| formula | symmetry | system | observed | method | remark | result |
|---|---|---|---|---|---|---|
| SrMg2Rh2 | P4/mbm | - | - | r2SCAN meta-GGA | - | a-axis lattice constant 7.797 Å; lattice constant c 3.099 Å |
| BaLaAu2Zn2 | P-3m1 | - | - | r2SCAN meta-GGA | - | a-axis lattice constant 4.628 Å; lattice constant c 8.319 Å |
| tetragonal Rb₂HgO₂ | No. 139 | - | a = 4.13, c = 14.19 Å (diffraction) | r2SCAN meta-GGA | - | a-axis lattice constant 4.135 Å; lattice constant c 14.25 Å |
| rhombohedral SnB₂TiO₆ | No. 148 | bismuth on the titanium site, site fraction 1/4 | - | r2SCAN meta-GGA | - | total spin moment m_s of the cell 1 μB; maximum local spin moment 0.212 μB |
| tetragonal Ti₂RhPtCu₂Al₂ | No. 115 | neutral platinum monovacancy, 32-atom host supercell, chemical potentials taken from the elemental phases | - | PET-OMat-S (machine-learned potential) | - | E_form 3.0 eV |
| monoclinic Hg₄Se₃S | No. 8 | - | - | r2SCAN meta-GGA | - | VRH shear modulus G 13.36 GPa; E_VRH 36.88 GPa; maximum zone-centre vibrational frequency of the computational cell 234.9 cm⁻¹; mixing enthalpy with respect to P63mc HgSe and P63mc HgS 4.317 meV/atom; ν_VRH 0.380; longitudinal acoustic velocity (polycrystalline average) 2.984 km/s |
| triclinic AgCN₄H₄ | No. 2 | platinum on the silver site, site fraction 1/4 | - | r2SCAN+D3(BJ) | - | a-axis lattice constant 5.867 Å; b-axis lattice constant 5.882 Å; lattice constant c 6.221 Å; average distance from the impurity site to the 2 nearest atoms 2.058 Å; per-atom volume change ΔV/V_0 0.916 % |
| monoclinic Sr₂Pd₂In₃(001) slab | No. 12 | slab thickness = 20.9 Å | - | r2SCAN+D3(BJ)-ATM | - | mean density of states in a window of roughly ±0.2 eV centred on E_F 0.489 states/eV per atom |
| trigonal ScAl₅N₆(101̄0) slab | No. 157 | slab thickness = 4.8 Å | - | HSE06 hybrid DFT | - | mean nearest-neighbor separation 1.827 Å; film thickness measured between the outermost atomic centers 3.429 Å; closest atom–atom distance 1.778 Å |
| tetragonal HfNiSi₂ | No. 129 | platinum on the nickel site, site fraction 1/8 | - | HISS | - | mean density of states in a window of roughly ±0.4 eV centred on E_F 0.393 states/eV per atom |
| tetragonal Ta₅W(110) slab | No. 123 | slab thickness = 9.2 Å | - | WC | doubtful: it includes the strain energy of another functional's geometry | surface energy γ 2.9 J m⁻² |
| rhombohedral ZnSiO₃(112̄0) slab | No. 160 | slab thickness = 9.4 Å | - | optPBE-vdW | doubtful: it includes the strain energy of another functional's geometry | surface energy γ 0.0 J m⁻² |
| BaOsFeO6 | P312 | - | - | r2SCAN meta-GGA | - | a-axis lattice constant 5.104 Å; lattice constant c 5.648 Å; density ρ 6.247 g/cm³; mean nearest-neighbor separation 1.961 Å; closest atom–atom distance 1.866 Å |
| cubic pyrochlore Ca₂Nb₂O₇ | - | erbium on the niobium site, site fraction 1/8 | - | GGA-PBEsol | - | a-axis lattice constant 10.44 Å; average distance from the impurity site to the 6 nearest atoms 2.135 Å; per-atom volume change ΔV/V_0 1.077 % |
| WMo₂Se₃Te₃ | - | 2D form | - | vdW-DF-C09 | doubtful | CBM depth below vacuum 3.7 eV |
| tetragonal Sc₁₂GaAl₃ | No. 123 | neutral aluminum monovacancy (site 2 of 2), supercell of 32 atoms | - | r2SCAN meta-GGA | - | mean outward NN displacement Δr around the defect 0.059 Å; maximum host-atom displacement Δr_max 0.092 Å |
| monoclinic In₄Ga₂P₅As | No. 8 | neutral phosphorus monovacancy (site 5 of 5), 36-atom host supercell, chemical potentials taken from the elemental phases | - | r2SCAN meta-GGA | - | E_form 3.1 eV |
| orthorhombic NiCu₃O₆ | No. 65 | manganese on the copper site (site 1 of 2), site fraction 1/9 | - | r2SCAN+rVV10 | - | mean density of states in a window of roughly ±0.4 eV centred on E_F 0.292 states/eV per atom; spin polarization ratio near the Fermi energy -21.69 %; total spin moment m_s of the cell 14.95 μB |
| RhCo4Ga5 | P4/mmm | (110) surface, 8.2 Å film | - | PET-OMat-S (machine-learned potential) | - | surface energy γ 1.3 J m⁻² |
| orthorhombic YCuMnTe₃ | No. 63 | iron on the manganese site, site fraction 1/6 | - | DFT-LDA | doubtful: the run may have ended in a false, metastable or unconverged electronic or spin state | mean density of states in a window of roughly ±0.4 eV centred on E_F 0.404 states/eV per atom; spin polarization ratio near the Fermi energy -5.38 %; total spin moment m_s of the cell 24.27 μB |
| orthorhombic Ag₆Cu | No. 71 | - | - | PET-OMat-S (machine-learned potential) | - | VRH shear modulus G 19.11 GPa; E_VRH 53.57 GPa; ν_VRH 0.401; longitudinal acoustic velocity (polycrystalline average) 3.422 km/s; polycrystalline transverse sound velocity 1.389 km/s; Debye temperature from elastic constants 182.0 K |
| monoclinic Cd₂OS | No. 8 | - | - | r2SCAN meta-GGA | - | cell volume per atom 20 Å3/atom |
| Pd2ZnIn | Fm-3m | (110) surface, 11.1 Å film | - | GGA-PBEsol | - | surface energy γ 1.1 J m⁻² |
| t-LaVO₄ | - | erbium on the lanthanum site, site fraction 1/6 | - | r2SCAN meta-GGA | - | ΔE_sub 0.3 eV |
| orthorhombic CaPbO₃(001) slab | - | slab thickness = 8.5 Å | - | HISS | doubtful: it includes the strain energy of another functional's geometry | surface energy γ 1.1 J m⁻² |
| tetragonal Pt₄Cu(110) slab | No. 87 | slab thickness = 12.9 Å | - | HSE06 hybrid DFT | - | E_vac − E_F 5.3 eV |
| α-BaZrP₂O₈ | - | neutral oxygen interstitial, supercell of 36 atoms | - | HSE06 hybrid DFT | - | calculated largest E_g near the Fermi energy 5.132 eV; calculated occupied-unoccupied gap 5.132 eV |
| Y2CoZn | P4/mmm | - | - | GGA-PBEsol | - | net magnetic moment μ 0.1 μB per atom |
| monoclinic CdSn₃Zn₂O₆ | No. 6 | neutral tin monovacancy (site 1 of 3), supercell of 24 atoms | - | GW (G0W0 from PBEsol) | - | calculated largest E_g near the Fermi energy 1.296 eV; calculated occupied-unoccupied gap 1.296 eV |
| monoclinic Bi₂Te₂Se(010) slab | No. 11 | slab thickness = 8.7 Å | - | DFT-LDA | doubtful: the cells may differ in a second way, such as a distortion that only some of them made, so their differences needn't come from the stated change | CBM depth below vacuum 4.9 eV |
| tetragonal Sr₂GeO₄ | No. 139 | - | - | r2SCAN meta-GGA | - | conduction-band effective mass 0.41 mₑ |
| InGa5Te3Se3 | Cm | sheet, 2 layers | - | HISS | - | calculated band gap 2.5 eV |